[r2SCANh] monoclinic K2CuGa3Se6 (C2/c), structure relaxed with r2SCAN+rVV10: calculated energy gap = 2.34 eV
[r2SCAN0] tetragonal NdVO4 (neodymium orthovanadate) (I41/amd) (remark: 4f levels left out): calculated energy gap = 5.71 eV; vs observed: band gap = 3.72 eV (optical absorption)
[HISS] Cs2SnI6 (Fm-3m), on the r2SCAN+rVV10 structure: calculated smallest direct band-gap energy Eg,dir = 1.02 eV
[RPBE] hexagonal Pr3Ga3Ge2O10S3 (P-62c): ΔEf = -1.96 eV atom⁻¹
[HSEsol] FeB-type titanium monosilicide: cell length a = 6.411 Å, length of lattice vector b = 3.605 Å, c-axis lattice parameter = 4.940 Å; vs observed: a = 6.55, b = 3.64, c = 4.99 Å (published cell of synthetic TiSi, on the paper's own axes)
[optB88-vdW, under hydrostatic pressure] chalcopyrite ZnGeP2 (I-42d): compression modulus = 75 GPa; vs observed: bulk modulus = 79 GPa (energy-dispersive x-ray diffraction in a diamond anvil cell)
[AFQMC] tetragonal ZrSiO4 (zirconium(IV) silicate) (I41/amd), with r2SCAN cell and atomic positions (remark: in a supercell of 12 atoms, carried to the infinite crystal by the RPA): volume = 10.8 Å³ per atom; vs observed: volume = 10.90 Å³/atom (diffraction)
[r2SCAN0] pyrochlore yttrium dititanate: ΔEf = -3.73 eV atom⁻¹; vs observed: formation enthalpy = -3870 kJ/mol (powder, 298.15 K, oxide melt solution calorimetry)